compound, symmetry, case, theory, remark, result, experimental value
Al1 B3 N3 Sb1, Imm2, -, MS2, -, electron band mass 0.55 m0, -
Al2 Bi1 La1 O6, P4/nbm, -, r²SCAN+rVV10, -, hole eff. mass (directional harmonic avg.) 1.048 m0, -
L12 TiCo3, Pm-3m, -, GGA-PBEsol, -, Debye temperature ΘD from the average sound velocity 499.4 K, -
Ta2NbP3, P-62m, -, RPBE, doubtful: it includes the strain energy of another functional's geometry, heat of formation -0.92 eV per atom, -
ScIn2GaO6, R3, -, GGA-PBE, -, electron band mass 0.28 m0, -
C1 N1 V1 W1, P2/m, -, TPSS, -, mean density of states in a window of roughly ±0.2 eV centred on EF 0.295 states/eV per atom, -
S5 Ta1 V1, I4mm, -, SevenNet-l3i5 (machine-learned potential), -, atomic volume 31.9 Å^3/atom, -
cubic barium chloride, -, +1.5% uniaxial strain along [001], PET-MAD-S 1.6 (machine-learned potential), -, atomic volume 33.2 Å^3/atom, unstrained BaCl2 (Fm-3m): volume = 32.95 Å³/atom (diffraction)
1T-tantalum diselenide, -, -1% biaxial strain in the (0001) plane, rev-vdW-DF2, -, frequency of the lowest Γ-point optical mode (negative values denote imaginary frequencies) 153.2 cm^-1, -
Br2 N2 Nb1 W1, P-6m2, -, GGA-PBEsol, -, heat of formation 0.02 eV per atom, -
Ni1 Pt2 Rh1, P3m1, on the lattice of RhCo2Ni, GGA-PBE, -, "ħω_p,c 5.708 eV; ρ0λ averaged over transport directions 4.846 10⁻¹⁶ Ω m²; in-plane ρλ product 4.281 10⁻¹⁶ Ω m²; ρλ along the c-axis 6.585 10⁻¹⁶ Ω m²", -
S1 Se7 Sn2 Zr2, -, nanosheet, GGA-PBEsol, -, mean density of states in a window of roughly ±0.2 eV centred on EF 0.195 states/eV per atom, -
Ge2 O8 Si1 Sn1, Cmmm, -1% uniaxial strain along [100], GGA-PBEsol, -, d_max from Si to its first coordination shell 1.879 Å; average lateral strain 0.129 %, -
N2 Ta1 W1, Pmm2, +0.75% biaxial strain in the (001) plane, MACE-MPA-0 (machine-learned potential), -, "strain energy Es 2.498 meV/atom; average in-plane normal stress (+ tensile, − compressive) 5.106 GPa", -
Cd1 Cu1 O2, P21/m, -, GGA-PBEsol, -, density 6.771 g/cm^3; average nearest-neighbor distance ⟨dNN⟩ 1.972 Å; lattice parameter a 3.616 Å; β angle of the conventional unit cell 90.78 deg; ⟨d⟩ from the Cu site to its 4 NNs 1.944 Å, -
Ag1 Ir1 W2, Pmm2, -, GGA-PBEsol, -, mean density of states in a window of roughly ±0.2 eV centred on EF 0.676 states/eV per atom; mean carrier speed at the Fermi energy 3.829 10⁵ m/s, -